[vdW-DF3-opt1] Sr2CdCu (space group R3m): V/N = 34 Å³ per atom
[PBEsol+SOC] Ge1 Si1 (space group P4_322), [001] axis strained uniaxially by -1.2%: calculated smallest direct gap = 0.195 eV
[r2SCAN] MgCdHg2S4 (space group Pm): calculated energy band gap = 1.1 eV
[PET-OMat-S (machine-learned potential)] NiAs-type AlAs, [0001] axis strained uniaxially by -1%: lowest zone-center optical phonon frequency (negative if imaginary) = 143.3 cm-1
[WC] L10 FePt: total magnetic moment per atom = 1.6 Bohr magnetons per atom; vs expt.: net moment 1.7 μB/atom
[MS-B86bl] Zr2AlN (space group R-3m): DOS near EF (about ±0.2 eV) = 0.360 states/eV per atom, avg. Fermi velocity vF = 4.768 10⁵ m/s
[HSE06] In1 Pt2 W1 (space group P4/mmm): V/N = 16 Å³ per atom
[PET-OMat-S (machine-learned potential)] Cu1 Ge3 Sr1 (space group I4mm): G_VRH = 23.01 GPa, isotropic Young's modulus in the Voigt–Reuss–Hill (VRH) scheme = 61.37 GPa, elastic tensor component C11 = 79.27 GPa, elastic tensor component C12 = 59.36 GPa, elastic tensor component C13 = 46.95 GPa, elastic tensor component C33 = 88.97 GPa
[r2SCAN] Ca1 Cd1 Mg2 O4 (space group Cmmm): V/N = 12 Å³ per atom
[vdW-DF3-opt2] Rb2AuBr (space group Fm-3m): V/N = 34 Å³ per atom
[r²SCAN+rVV10] C1 Hf2 N3 V2 (space group Cmmm): DOS near EF (about ±0.2 eV) = 0.477 states/eV per atom
[DD-RSH-CAM] B4 N1 P3 (space group Imm2), (010) biaxial strain, ε = +3%: calculated energy band gap = 0.9 eV
[r2SCAN] As1 Pd1 Y1 (space group Pnma): calculated energy band gap = 0.0 eV
[PBEsol] Cr1 Na1 S4 Ti1 (space group Cm), under an applied pressure of 10 GPa: total magnetic moment per atom = 0.4 Bohr magnetons per atom
[r2SCAN] Ca1 Ge1 Sr1 (space group F-43m): hole effective mass (harmonic mean over directions) = 0.629 m0
[r2SCAN] KSrSb (space group P4/nmm) (remark: doubtful): hole effective mass (harmonic mean over directions) = 1.030 m0